DFT results

Calculations on YMnF6 (P42/mcm) with PBE+U yield a maximum local spin moment of 3.830 μ_B. Calculations on Ti2Ag (I4/mmm) with AM05 yield a formation energy per atom of -0.1 eV atom⁻¹. When it is measured, the formation enthalpy is -0.02384 eV/atom (powder, direct synthesis calorimetry). With DFT-PBEsol, we obtain for CaBe2Ge2-type SrPt2As2 (under biaxial strain of -0.8% in the (100) plane) (remark: doubtful) a strain energy of 1.276 meV/atom. Calculations on CdF2 (Pbcn) with DFT-PBE yield a CBM effective mass of 0.42 mₑ. Experimentally, CdF2 (Fm-3m) has an electron mass of 0.4 m_e. Calculations on thortveitite (Sc2Si2O7) (C2/m) (-2% biaxial strain in the (001) plane) with SevenNet-l3i5 (machine-learned potential) yield a strain energy of 6.909 meV/atom and an average in-plane stress (tensile positive) of -4.745 GPa. Calculations on defect chalcopyrite CdAl2S4 (I-4) (at 2 GPa) with TASK (remark: doubtful) yield a direction-averaged hole mass mh (harmonic mean) of 0.710 mₑ. With DFT-PBE, we obtain for Li2PdH4 (I4/mmm) (-3% biaxial strain in the (001) plane) a (001) out-of-plane strain of 0.740 %. Calculations on ordered Sc0.5In0.5N (P4/mmm) with DFT-PBE yield a volume of 12 Å^3/atom. Calculations on BiSbSeTe2 (R3m) (+0.75% biaxial strain in the (0001) plane) with PBE+D3(BJ) yield an a of 4.274 Å, a lattice parameter c of 29.27 Å, a mass density of 7.152 g/cm3, a nearest-neighbor distance averaged over all atoms of 3.024 Å, a minimum first-shell coordination distance d_min of Bi of 3.051 Å and a maximum first-shell bond length around bismuth of 3.075 Å. With EAM (force field), we obtain for CoAgAl (P3m1) (under biaxial strain of +2.4% in the (0001) plane) a volume of 15 Å^3/atom. With HSE06@PBE, we obtain for chalcopyrite MgSiP2 (I-42d) a computed direct gap Eg,dir of 1.934 eV. Experiment gives MgSiP2 (I-42d) a band gap of 2.34 eV (chalcopyrite, UV-vis-NIR transmittance). With DFT-PBE, we obtain for Ti2TaNi3Ge3 (Amm2) a mass density of 8.754 g/cm3, a nearest-neighbor distance averaged over all atoms of 2.475 Å, an a of 3.722 Å, a lattice parameter b of 10.87 Å, a lattice parameter c of 6.291 Å and an average distance from the Ni site to its first coordination shell of 2.667 Å. With DFT (r2SCAN), we obtain for In4P2BiSb (Cm) a formation energy per atom of -0.2 eV atom⁻¹. Calculations on ordered Hf0.5Zr0.25Ti0.25N (Cm) (under biaxial strain of -1.5% in the (010) plane) with DFT-PBEsol yield a volume of 11 Å^3/atom. Calculations on ordered Mg0.25Cd0.5Zn0.25O (Cm) with MACE-MPA-0+D3(BJ) (machine-learned potential) yield a formation energy per atom of -1.6 eV atom⁻¹. Calculations on LuNi5 (P6/mmm) (strained +1.12% in shear between [0001] and [11-20]) with DFT-PBE yield a DOS within ~0.2 eV of EF of 1.023 states/eV per atom, a spin polarisation near the Fermi level of -33.17 %, a maximum local spin moment of 0.372 μ_B, a strain energy of 0.372 meV/atom and a σ_shear of 0.795 GPa. Calculations on Sc2InN3 (C2/m) (under biaxial strain of -0.8% in the (001) plane) with PET-OMAD-S (machine-learned potential) yield a volume of 12 Å^3/atom. Calculations on Li3As (Fm-3m) with DFT (LDA) yield a K0 of 47 GPa. Calculations on HfWO5 (Cm) (+1% biaxial strain in the (100) plane) with DFT-PBEsol yield a maximum first-shell bond length around tungsten of 2.169 Å and a (100) out-of-plane strain of -0.837 %. Calculations on WMoO6 (P4/mmm) with DFT-PBEsol yield a volume of 14 Å^3/atom. Calculations on a freestanding sheet of BAs with RPBE (remark: without LO-TO splitting) yield a highest-frequency Γ mode without LO–TO splitting of 806 cm⁻¹. Calculations on a freestanding sheet of GeTe with DFT-PBEsol yield an ionization potential of 4.3 eV. Calculations on a sheet of Hf2TiSnS8 (+0.8% biaxial strain in its plane) with DFT-PBEsol yield an EA of 5.8 eV. Calculations on Cs2MnCo2O4 (Cc) with PBE+U yield a net spin moment of 0.0 μB/atom.